{"compound": "Ag2 Cs1 Na1 Te2", "space_group": "P-3m1", "method": "r2SCAN+rVV10", "mass density [g/cm^3]": 5.73, "decomposition energy (negative if stable) [meV/atom]": 6, "atomization energy per atom [eV per atom]": 2.91}
{"compound": "C4 Cu1 Rb3", "space_group": "I4/mmm", "method": "DD-r2SCANH with spin-orbit coupling", "difference between the lowest direct and fundamental band gaps (E_dir − Eg) in DD-r2SCANH [eV]": 0.15}
{"compound": "Cu1 F6 Fe1 Li1", "space_group": "C2", "method": "r2SCAN", "highest magnetic moment on any atom [Bohr magnetons]": 3.97, "spontaneous magnetization [T]": 0.00, "FM stabilisation energy against the most favourable competing order [meV per magnetic atom]": -2}
{"compound": "KSc2InTe4", "space_group": "C2/m", "method": "HSEsol", "net magnetic moment μ [μB per atom]": 0.00}
{"compound": "Cl9 Pd2 Rb5", "space_group": "C2/m", "method": "r2SCAN", "net magnetic moment μ [μB per atom]": 0.00}
{"compound": "RbCo2F7", "space_group": "Amm2", "method": "r2SCAN+U", "highest magnetic moment on any atom [Bohr magnetons]": 3.08, "spontaneous magnetization [T]": 0.00, "FM stabilisation energy against the most favourable competing order [meV per magnetic atom]": -167}
{"compound": "B1 Ni6 Si2", "space_group": "P-62m", "method": "PBE", "E_f [eV per atom]": -0.48}
{"compound": "Cr1 P1 Pd1", "space_group": "Pnma", "method": "r2SCAN", "E_f [eV per atom]": -0.50}
{"compound": "rocksalt SrS", "space_group": "Fm-3m", "method": "r2SCAN", "volume [A^3/atom]": 27.6, "lab value": "volume 27.27 Å³/atom (diffraction)"}
{"compound": "Ba1 Sn3 Sr5", "space_group": "Imm2", "method": "PBE", "net magnetic moment μ [μB per atom]": 0.00}
{"compound": "Ag1 O3 V1", "space_group": "I41md", "method": "r2SCAN+rVV10", "mass density [g/cm^3]": 5.59, "decomposition energy (negative if stable) [meV/atom]": 81, "atomization energy per atom [eV per atom]": 5.13, "lab value": "Ag1 O3 V1 (orthorhombic): density 5200 kg/m³"}
{"compound": "Co1 Cu1 F6 Li1", "space_group": "Cmmm", "method": "r2SCAN+U", "net magnetic moment μ [μB per atom]": 0.00}
{"compound": "Cs2 O3 Pt1", "space_group": "Immm", "method": "r2SCAN", "E_f [eV per atom]": -1.09}
{"compound": "B1 Hf1 Ru3", "space_group": "Pm-3m", "method": "r2SCAN", "E_f [eV per atom]": -0.52}
{"compound": "rutile MnF2", "space_group": "P42/mnm", "system": "transition: Néel", "method": "r2SCAN+U fit to orders, mean field", "T_N^MF (total-energy mapping) [K]": 77}
{"compound": "Br1 Cl5 La2", "space_group": "Pm", "method": "HSE06", "theoretical smallest valence-to-conduction band separation at the same k-point [eV]": 5.43}
{"compound": "NaTiCl3", "space_group": "Pnma", "method": "a test of r2SCAN+U+rVV10's magnetic order (no splitting calculated)", "average altermagnetic spin splitting (HSE06) [eV]": 0.000}
{"compound": "Cl1 O4 Sb3", "space_group": "P2/c", "method": "r2SCAN+rVV10", "volume [A^3/atom]": 17.8}
{"compound": "I6 Na2 Pt1", "space_group": "P-31m", "method": "r2SCAN+rVV10", "volume [A^3/atom]": 34.6}
{"compound": "Li1 Mg1 Pt1 Sb1", "space_group": "F-43m", "method": "PBE", "net magnetic moment μ [μB per atom]": 0.00}
{"compound": "Cs2Cd3SnAs4", "space_group": "Cm", "method": "r2SCAN+rVV10", "volume [A^3/atom]": 30.3}
{"compound": "Au1 Ir1 Y2", "space_group": "Fm-3m", "method": "PBE", "volume [A^3/atom]": 21.7}
{"compound": "Fr1 O7 V2 Y1", "space_group": "R3m", "method": "r2SCAN", "theoretical smallest valence-to-conduction band separation at the same k-point [eV]": 3.43}
{"compound": "HfOs2", "space_group": "Fd-3m", "method": "r2SCAN", "mass density [g/cm^3]": 18.69, "atomization energy per atom [eV per atom]": 7.89, "density of states at the Fermi level [per eV per atom]": 0.936}
{"compound": "Au1 Ca2 N1", "space_group": "Cmcm", "method": "r2SCAN", "mass density [g/cm^3]": 6.15, "decomposition energy (negative if stable) [meV/atom]": -38, "atomization energy per atom [eV per atom]": 4.01, "density of states at the Fermi level [per eV per atom]": 0.08}
{"compound": "Al1 Cd1 Zn6", "space_group": "P-6m2", "method": "r2SCAN", "E_f [eV per atom]": 0.07}
{"compound": "LiMn3VN4", "space_group": "P-43m", "method": "r2SCAN+rVV10", "E_f [eV per atom]": -0.64}
{"compound": "Cd3 Cs1 Lu1 Te5", "space_group": "P3m1", "method": "r2SCAN", "volume [A^3/atom]": 36.8}
{"compound": "Br8 Fe1 Nb1", "space_group": "Cmcm", "method": "r2SCAN+rVV10", "volume [A^3/atom]": 31.3}
{"compound": "LiCaNiF6", "space_group": "C2/c", "method": "r2SCAN", "E_f [eV per atom]": -3.00}
{"compound": "cubic perovskite BaMoO3", "method": "PBE", "highest magnetic moment on any atom [Bohr magnetons]": 0.19, "spontaneous magnetization [T]": 0.00, "absolute spin polarisation at the Fermi level [%]": 0.0, "FM stabilisation energy against the most favourable competing order [meV per magnetic atom]": -1}
{"compound": "Ni1 O6 Re2", "space_group": "P42/mnm", "method": "a test of r2SCAN's magnetic order (no splitting calculated)", "average altermagnetic spin splitting (HSE06) [eV]": 0.000}